Simulation summary

With HSE06, we obtain for SnLi₂Se₃ [No. 9] a calculated energy gap of 2.2 eV.
Calculations on ordered Cd₀.₅Zn₀.₅S [No. 115] with a model fitted to full electron-phonon transport (PBEsol, on bands fitted to HSE06's) yield a highest direction-averaged electron power factor (PF), modelled by a fit to full matrix elements of 3.8 μW/(cm K²).
With r2SCAN, we obtain for NiBi₂O₆ [No. 136] a largest site-resolved magnetic moment of 1.60 Bohr magnetons, a magnetization of 0.00 T and an energy advantage of parallel spin alignment over the best alternative arrangement of -17 meV per magnetic atom.
Calculations on Ca2NiWO6 [P21/c] with r2SCAN+U yield a calculated energy gap of 3.4 eV.
With r2SCAN, we obtain for Pd₆NbMg [No. 225] a volume of 15 A^3/atom.
With phonons alone in r2SCAN, at 300 K, we obtain for CuEr₂Se [No. 63] an electron λ_mfp (300 K, r2SCAN, any SOC correction applied) of 5.2 nm and a phonon contribution to the electrical resistivity at room temperature of 48.03 μΩ·cm.
As measured, Al8Fe4Lu (I4/mmm) has an ordered moment of 1.3 μB (for Fe). Calculations on Al₈Fe₄Lu [No. 139] with r2SCAN yield a largest site-resolved magnetic moment of 1.95 Bohr magnetons, a magnetization of 0.43 T, a Fermi-level spin polarization magnitude of 45 % and an energy advantage of parallel spin alignment over the best alternative arrangement of 5 meV per magnetic atom.
Calculations on GaCd₂CuTe₄ [No. 82] with HSE06 yield a volume of 31 A^3/atom.